Calculated properties

r2SCAN predicts that Ta₉Fe₁₁Sb₁₀ [#115] has a cell volume per atom of 17.1 Å3/atom.
r²SCAN+rVV10 predicts that ordered InTe₀.₅Se₀.₅ [#160] has a cell volume per atom of 32.6 Å3/atom.
LDA gives ScHf₃N₄ [#129] a cell volume per atom of 11.1 Å3/atom.
r²SCAN+rVV10 predicts that CsSbTe₄ [#11] has a cell volume per atom of 37.1 Å3/atom.
r²SCAN0 predicts that Cs₂Hf₃O₆(O₂) [#71] has a cell volume per atom of 21.1 Å3/atom.
r2SCAN predicts that HfB₂O₅ [#140] has a cell volume per atom of 10.0 Å3/atom.
PBEsol predicts that V₅C₄ [#87] has a cell volume per atom of 9.6 Å3/atom.
HSE06 gives YMg₄Al₇C₈ [#156] a cell volume per atom of 12.0 Å3/atom.
HSEsol gives MgBe₂As₂ [#164] a cell volume per atom of 15.6 Å3/atom.
r2SCAN gives CuAu₂TaSe₄ [#111] a cell volume per atom of 26.1 Å3/atom.
r²SCAN+rVV10 predicts that Pt₂HfS₆ [#156] has a cell volume per atom of 20.3 Å3/atom.
PBEsol predicts that IrSb [#194] has a cell volume per atom of 19.3 Å3/atom.
r2SCAN predicts that TiO₂ [#59] has a cell volume per atom of 11.4 Å3/atom. As measured, TiO2 (P42/mnm) has a volume of 10.39 Å³/atom (diffraction).
r²SCAN+rVV10 gives ordered SiTe₀.₅S₀.₅ [#1] a cell volume per atom of 26.1 Å3/atom.
r²SCAN+rVV10 predicts that MgInGaTe₂Se₂ [#1] has a cell volume per atom of 29.8 Å3/atom.
r²SCAN+rVV10 predicts that ordered Mg₂.₇₅Hg₀.₂₅As₂ [#80] has a cell volume per atom of 23.7 Å3/atom.